TiNbCo6 in P-6m2; r²SCAN; heat of formation: -0.03 eV/atom
hexagonal Au-Ag-In compound AuAg$_2$In in P$\bar{6}$m2, No. 187; GGA-PBEsol; G$_{VRH}$: 26.40 GPa; isotropic Young's modulus in the Voigt–Reuss–Hill (VRH) scheme: 73.04 GPa; C11: 127.5 GPa; C12: 88.81 GPa; C13: 86.73 GPa; C33: 163.2 GPa
tetragonal Ti-Nb-Ru compound TiNb$_2$Ru$_3$ in P4/mmm, No. 123; GGA-PBEsol; C33: 324.9 GPa; C44: 81.47 GPa; isotropic Poisson ratio (VRH): 0.360; polycrystalline longitudinal elastic wave velocity v$_l$: 5.952 km/s; shear sound speed (polycrystalline): 2.786 km/s; Debye temperature derived from elastic moduli: 378.8 K
orthorhombic Ta-Mo compound TaMo$_3$ in Cmmm, No. 65; PET-OMAD-S (machine-learned potential); G$_{VRH}$: 82.20 GPa; isotropic Young's modulus in the Voigt–Reuss–Hill (VRH) scheme: 221.3 GPa; isotropic Poisson ratio (VRH): 0.346; polycrystalline longitudinal elastic wave velocity v$_l$: 5.330 km/s; shear sound speed (polycrystalline): 2.587 km/s; Debye temperature derived from elastic moduli: 344.6 K
hexagonal Cr-Pb compound CrPb$_2$ in P6$_2$22, No. 180; LDA; net magnetic moment μ: 1.33 μB/atom
hexagonal TaB$_2$; GGA-PBEsol; N(E) within ~0.2 eV of E$_F$: 0.322 states/eV per atom; ⟨v$_F$⟩: 8.893 10⁵ m/s; G$_{VRH}$: 215.8 GPa; isotropic Young's modulus in the Voigt–Reuss–Hill (VRH) scheme: 528.1 GPa; C11: 628.3 GPa; C12: 146.3 GPa; vs measured: shear modulus = 228 GPa (powder), Young's modulus = 551 GPa (powder)
cubic C in Fd$\bar{3}$m, No. 227, -1.6% (001) biaxial strain; SCC-DFTB (tight binding); atomic volume: 5.5 Å³ per atom; vs measured: unstrained C (Fd-3m): volume = 5.67 Å³/atom (303 K, diffraction)
cubic Ta$_6$SnSb (tantalum tin antimonide) in Pm$\bar{3}$, No. 200; vdW-DF-cx; theoretical electronic band gap: 0.00 eV
hexagonal Na-Mg compound NaMg$_5$ in P$\bar{6}$2m, No. 189; GGA-PBEsol; theoretical electronic band gap: 0.00 eV
wurtzite GeC, at a pressure of 3 GPa; GGA-PBEsol (remark: without LO-TO splitting); maximum zone-center phonon frequency (no LO-TO splitting): 779 cm⁻¹
Cu3Au-type ZrIr$_3$, -1.5% (001) biaxial strain; revPBE; N(E) within ~0.2 eV of E$_F$: 0.692 states/eV per atom; ⟨v$_F$⟩: 5.155 10⁵ m/s; strain energy: 8.805 meV per atom; average in-plane stress (σ$_{xx}$ + σ$_{yy}$)/2 (tensile > 0): -6.431 GPa
KTaS3 in Pm-3m; PET-MAD-S 1.6 (machine-learned potential); G$_{VRH}$: 46.21 GPa; isotropic Young's modulus in the Voigt–Reuss–Hill (VRH) scheme: 118.4 GPa; C11: 182.1 GPa; C12: 44.13 GPa; C44: 35.17 GPa; isotropic Poisson ratio (VRH): 0.281
SiGe in P-3m1, +1% biaxial strain in the (0001) plane; GGA-PBEsol; atomic volume: 21.6 Å³ per atom
trigonal In$_2$AlN$_3$ (indium aluminum nitride) in P3m1, No. 156; HSE06+D3(BJ); theoretical electronic band gap: 1.38 eV
VMo2B6 in R-3m; GGA-PBEsol (remark: doubtful: the cell and its end members may not have kept one structure); energy of mixing ΔE$_{mix}$ (reference states: VB$_2$ and MoB$_2$, both in space group P6/mmm): 7.234 meV per atom
T2-MgAl2C2 in P-3m1, at 2 GPa; GGA-PBEsol (remark: without LO-TO splitting); maximum zone-center phonon frequency (no LO-TO splitting): 661 cm⁻¹
TlBiS2 in R-3m; LDA (remark: doubtful: the gap is so narrow that the bands may be crossed or inverted); theoretical direct band gap: 0.017 eV; vs measured: band gap = 0.4 eV
NbMo2CN2 in P-6m2; r²SCAN; C33: 839.9 GPa; C44: 216.9 GPa; isotropic Poisson ratio (VRH): 0.225; polycrystalline longitudinal elastic wave velocity v$_l$: 8.861 km/s; shear sound speed (polycrystalline): 5.281 km/s; Debye temperature derived from elastic moduli: 797.4 K
Cu; MEAM (force field); atomic volume: 11.8 Å³ per atom; vs measured: volume = 11.50 Å³/atom (diffraction)
IrCu in P4/mmm; LDA; lowest zone-centre optic mode frequency (negative when imaginary): 180.2 cm⁻¹
antifluorite K$_2$Se; GGA-PBEsol; atomic volume: 36.4 Å³ per atom; vs measured: volume = 37.69 Å³/atom (diffraction)
full-Heusler LiIrGa$_2$, at a pressure of 6 GPa; GGA-PBEsol; N(E) within ~0.2 eV of E$_F$: 0.361 states/eV per atom; ⟨v$_F$⟩: 8.483 10⁵ m/s; G$_{VRH}$: 46.92 GPa; isotropic Young's modulus in the Voigt–Reuss–Hill (VRH) scheme: 128.8 GPa; C11: 187.2 GPa; C12: 159.7 GPa
ZnSiN2 in R-3m; PET-OMat-S (machine-learned potential); C44: 23.92 GPa; isotropic Poisson ratio (VRH): 0.343; polycrystalline longitudinal elastic wave velocity v$_l$: 7.519 km/s; shear sound speed (polycrystalline): 3.677 km/s; Debye temperature derived from elastic moduli: 595.7 K
tetragonal NaMgAs (sodium magnesium arsenide) in P4/nmm, No. 129, under biaxial strain of +2% in the (001) plane, other dimensions fixed; GGA-PBEsol (remark: doubtful); hole effective mass (harmonic mean over directions): 0.238 m_0
trigonal In-Au-Cu-Sn compound InAuCuSn in P3m1, No. 156; PET-MAD-S 1.6 (machine-learned potential); lowest zone-centre optic mode frequency (negative when imaginary): 76.75 cm⁻¹
shandite-type Ni$_3$Sn$_2$S$_2$ in R$\bar{3}$m, No. 166, under uniaxial strain of +2.4% in the [0001] direction; r²SCAN; atomic volume: 16.4 Å³ per atom; vs measured: unstrained Ni3Sn2S2 (R-3m): volume = 16.25 Å³/atom (diffraction)
H-phase Ti$_2$AlC, -2% (0001) biaxial strain; LDA; atomic volume: 12.9 Å³ per atom
vacancy-ordered double perovskite Cs$_2$HfI$_6$; GGA-PBEsol; bulk modulus: 11 GPa
trigonal SrGaSnH (strontium gallium tin hydride) in P3m1, No. 156, +0.8% (0001) biaxial strain; GGA-PBEsol; lattice parameter a: 4.458 Å; length of lattice vector c: 4.989 Å; ρ$_{calc}$: 5.359 g cm⁻³; average nearest-neighbour interatomic distance: 2.182 Å; min. Ga–1NN distance: 1.732 Å; longest Ga–X distance (X = first-shell neighbor): 1.732 Å; vs measured: unstrained SrGaSnH (P3m1): a = 4.483, c = 5.191 Å (diffraction)
rock-salt ZrC in Fm-3m, at 8 GPa; GGA-PBEsol; atomic volume: 12.3 Å³ per atom; vs measured: ZrC (Fm-3m) at ambient pressure: volume = 12.98 Å³/atom (298 K, diffraction)
trigonal Ag-Cu-Ru compound Ag$_2$CuRu in P3m1, No. 156; GGA-PBEsol (remark: without LO-TO splitting); maximum zone-center phonon frequency (no LO-TO splitting): 239 cm⁻¹
B2NAs in P-4m2; HSE; theoretical electronic band gap: 0.77 eV